{"formula": "AuPd3", "sg": "No. 139", "case": "-2.25% biaxial strain in the (100) plane", "xc": "DFT-PBEsol", "volume [Å³ per atom]": 15.0}
{"formula": "MgO2", "sg": "No. 205", "xc": "MACE-MPA-0+D3(BJ) (machine-learned potential)", "volume [Å³ per atom]": 9.6}
{"formula": "CuKMgS2", "sg": "No. 13", "case": "at 1.5 GPa", "xc": "HISS", "volume [Å³ per atom]": 22.7}
{"formula": "AgGeLaMgSi", "sg": "No. 20", "xc": "DFT (LDA)", "volume [Å³ per atom]": 19.8}
{"formula": "AuSnZnZr", "sg": "No. 47", "xc": "DFT-r2SCAN", "volume [Å³ per atom]": 19.0}
{"formula": "In6P4SbAs", "sg": "Cm", "case": "-3% biaxial strain in the (010) plane", "xc": "DFT-HSE06", "volume [Å³ per atom]": 26.5}
{"formula": "InLuMg2Y2", "sg": "No. 164", "xc": "DFT-r2SCAN", "volume [Å³ per atom]": 26.3}
{"formula": "CuS4V2", "sg": "No. 44", "case": "at 5 GPa", "xc": "HSEsol", "volume [Å³ per atom]": 16.3}
{"formula": "LaPdGaSi", "sg": "R3m", "xc": "DFT-PBEsol", "volume [Å³ per atom]": 20.1}
{"formula": "TaNb3Mo4", "sg": "Pmm2", "xc": "DFT-HSE06", "volume [Å³ per atom]": 16.8}
{"formula": "As2BaPd", "sg": "No. 63", "xc": "DFT-HSE06", "volume [Å³ per atom]": 23.3}
{"formula": "AgCuIn2Te4", "sg": "No. 82", "xc": "DFT-r2SCAN", "volume [Å³ per atom]": 32.1}
{"formula": "In4AsP3", "sg": "Cm", "xc": "GFN1-xTB (tight binding)", "volume [Å³ per atom]": 26.9}
{"formula": "Fe2GaNi", "sg": "No. 216", "measured": "Fe2GaNi (Fm-3m): volume 12.07 Å³/atom (diffraction)", "xc": "DFT-PBEsol", "volume [Å³ per atom]": 11.4}
{"formula": "Hg4S3Se3Zn2", "sg": "No. 156", "case": "-2.25% biaxial strain in the (0001) plane", "xc": "Stillinger-Weber (force field)", "volume [Å³ per atom]": 24.1}
{"formula": "Fe2Al3Ga", "sg": "C2", "case": "+1% biaxial strain in the (001) plane", "xc": "DFT-r2SCAN", "volume [Å³ per atom]": 12.7}
{"formula": "HgPb3Sn2Te6", "sg": "No. 12", "xc": "DFT-PBEsol", "volume [Å³ per atom]": 31.5}
{"formula": "GeO8SiZr2", "sg": "No. 119", "xc": "DFT (LDA)", "volume [Å³ per atom]": 11.1}
{"formula": "Ca2NI", "sg": "P63/mmc", "case": "+3% biaxial strain in the (10-10) plane", "xc": "mBEEF", "volume [Å³ per atom]": 24.5}
{"formula": "Fe2Na2OTe2", "sg": "No. 139", "xc": "DFT-HSE06", "volume [Å³ per atom]": 20.5}
{"formula": "C4Hf3Ti", "sg": "No. 221", "xc": "DFT-r2SCAN", "volume [Å³ per atom]": 12.0}
{"formula": "Al2Mo3", "sg": "No. 127", "xc": "DFT-PBEsol", "volume [Å³ per atom]": 15.0}
{"formula": "BaCdGaPd", "sg": "No. 160", "case": "-1% uniaxial strain along [0001]", "xc": "DFT-HSE06", "volume [Å³ per atom]": 26.7}
{"formula": "K3RbS2", "sg": "No. 115", "xc": "DFT-HSE06", "volume [Å³ per atom]": 35.5}